First-principles data

magnesium cadmium mercury sulfide MgCd₂HgS₄ (I-42m, No. 121), uniaxially strained by +1.6% along [100], zero transverse strain
functional: PBE0-1/3
onset of strong absorption (10 per μm): 3.947 eV
reflectance at 589 nm: 14.25 %
refractive index at 589 nm: 2.212
extinction coefficient at 589 nm: 0.000
refractive index at 193 nm: 2.356
extinction coefficient at 193 nm: 0.695

Co4Fe5Ni (P2/m)
functional: DFT-PBEsol
energy of formation: 0.0 eV per atom

ZrPd2In (P4/mmm)
functional: vdW-DF-cx
bulk modulus: 131 GPa

thallium manganese chloride Tl₃MnCl₅ (I4/mcm, No. 140)
functional: HISS
hole mass (harmonic mean over directions): 0.978 m_e
shear modulus (Hill average): 7.86 GPa
Young's modulus (Hill average): 20.40 GPa
elastic constant C11: 24.76 GPa
elastic constant C12: 9.44 GPa
elastic constant C13: 14.42 GPa

magnesium cadmium sulfide MgCd₅S₆ (C222, No. 21)
functional: DFT-HSE06
mean electron mass: 0.19 electron masses

rock-salt niobium carbide (Fm-3m, No. 225), under biaxial strain of -1.6% in the (110) plane
functional: DFT-HSE06
calculated band gap: 0.0 eV
lab value: unstrained NbC (Fm-3m): band gap 0 eV (a metal, no gap)

C₃₀H₃₂N₂O₂ (P-1, No. 2), at 2 GPa
functional: rVV10
calculated band gap: 0.6 eV

PbTe (lead telluride) (P6₃/mmc, No. 194), uniaxial [0001] strain of +1%
functional: DFT-PBEsol
reflectance at 589 nm: 62.79 %
refractive index at 589 nm: 4.933
extinction coefficient at 589 nm: 4.223
refractive index at 193 nm: 0.544
extinction coefficient at 193 nm: 1.916
lab value: unstrained PbTe (Fm-3m): refractive index 5.8

KSbCl4 (C2/m)
functional: r2SCAN+D3(BJ)
bulk modulus: 17 GPa

Hg₅SSeTe₃ (R3m, No. 160), under biaxial strain of +0.8% in the (0001) plane
functional: SOGGA
energy relative to the unstrained cell: 0.942 meV/atom
mean in-plane stress, positive in tension: 0.617 GPa

intermetallic PtRhNiAl₃ (P4mm, No. 99), uniaxially strained by +2.4% along [110], zero transverse strain
functional: r2SCAN+rVV10
density of states within about 0.2 eV of the Fermi level: 0.371 states/eV per atom
energy relative to the unstrained cell: 7.192 meV/atom
uniaxial stress, positive in tension: 7.069 GPa

TaP (Fm-3m)
functional: DFT-r2SCAN
longitudinal speed of sound in a polycrystal: 5.347 km/s
transverse speed of sound in a polycrystal: 2.852 km/s
elastic Debye temperature: 376.0 K

Hf4ZrNi5 (P4/mmm)
functional: PET-OMat-S (machine-learned potential)
bulk modulus: 141 GPa

MoCr3Al2C2 (P3m1)
functional: PET-OMat-S (machine-learned potential)
elastic constant C44: 114.4 GPa
Poisson's ratio (Hill average): 0.235
longitudinal speed of sound in a polycrystal: 7.390 km/s
transverse speed of sound in a polycrystal: 4.351 km/s
elastic Debye temperature: 631.7 K

β-krypton difluoride, at 2 GPa
functional: r2SCAN+rVV10
hole mass (harmonic mean over directions): 1.777 m_e

intermetallic BaZn₂Bi₂ (I4/mmm, No. 139), uniaxial [110] strain of +1%
functional: DFT-PBEsol
volume: 27 Å³ per atom

potassium mercury chloride K₂HgCl₄ (C2/m, No. 12)
functional: MS1
energy of formation: -1.5 eV per atom

hafnium palladium silicide Hf₃Pd₄Si₄ (Immm, No. 71)
functional: DFT-PBEsol
shear modulus (Hill average): 93.24 GPa
Young's modulus (Hill average): 239.5 GPa
Poisson's ratio (Hill average): 0.284
longitudinal speed of sound in a polycrystal: 5.460 km/s
transverse speed of sound in a polycrystal: 2.999 km/s
elastic Debye temperature: 398.1 K

MgCd2Zn2O5 (C222)
functional: MACE-MPA-0 (machine-learned potential)
shear modulus (Hill average): 29.59 GPa
Young's modulus (Hill average): 81.26 GPa
highest zone-centre vibration of the computed cell: 537.6 cm⁻¹
energy relative to the I-4m2 order: -4.129 meV/atom
Poisson's ratio (Hill average): 0.373
longitudinal speed of sound in a polycrystal: 5.188 km/s

intermetallic IrCo₂Ni₈ (C2/m, No. 12), uniaxially strained by -3% along [010], zero transverse strain
functional: DFT-PBEsol
mean distance to the nearest neighbour: 2.412 Å
shortest distance from Ni to its first shell of neighbours: 2.402 Å
longest distance from Ni to its first shell of neighbours: 2.564 Å

lutetium gallium oxide LuGaO₃ (Imma, No. 74)
functional: SevenNet-0+D3(BJ) (machine-learned potential)
energy of formation: -2.8 eV per atom

platinum lead phosphide Pt₅PbP (P4/mmm, No. 123)
functional: MACE-MPA-0 (machine-learned potential)
volume: 17 Å³ per atom

tantalum germanide Ta₈Ge (I4/mmm, No. 139)
functional: PET-OMat-S (machine-learned potential)
lowest optical phonon at the zone centre (negative if imaginary): 57.66 cm⁻¹

Sb₃Al₅PAs₇ (Pm, No. 6)
functional: MACE-MPA-0 (machine-learned potential)
volume: 26 Å³ per atom

Al₃InN₂As₂ (Cmm2, No. 35), at the lattice parameters of InGa₃N₂As₂
functional: DFT-PBEsol
mean distance to the nearest neighbour: 2.134 Å
mean distance from the Al site to its 2 nearest neighbours: 1.993 Å

Hf₂Ge₂TiO₁₀ (R3m, No. 160), at the lattice parameters of Hf₂Zr₂TiO₁₀
functional: DFT-r2SCAN
mean distance to the nearest neighbour: 2.056 Å
mean distance from the Ge site to its 8 nearest neighbours: 2.142 Å

cadmium manganese telluride Cd₃MnTe₄ (R3m, No. 160), ferromagnetic
functional: DFT-PBEsol
volume: 33 Å³ per atom

Pu₂O₂S (plutonium(III) oxysulfide) (P-3m1, No. 164), uniaxial [0001] strain of +1.6%
functional: HSE12s
volume: 18 Å³ per atom
lab value: unstrained Pu2O2S (P-3m1): volume 18.13 Å³/atom (diffraction)

magnesium hafnium nitride MgHf₄N₅ (I4/m, No. 87)
functional: DFT-PBEsol
volume: 11 Å³ per atom

iron gallium germanide Fe₆GaGe (P-6m2, No. 187), under biaxial strain of -1% in the (0001) plane
functional: DFT-r2SCAN
lattice constant a: 5.118 Å
lattice constant c: 4.246 Å
density: 8.231 g/cm³
mean distance to the nearest neighbour: 2.488 Å
shortest distance from Ge to its first shell of neighbours: 2.560 Å
longest distance from Ge to its first shell of neighbours: 2.618 Å

C₄Cl₃CoO₄Pb (R3, No. 146)
functional: PET-OMAD-S+D3(BJ) (machine-learned potential)
elastic constant C44: 2.44 GPa
Poisson's ratio (Hill average): 0.306

ScPd2Sb (Fm-3m)
functional: r2SCAN+SOC
energy of formation: -0.9 eV per atom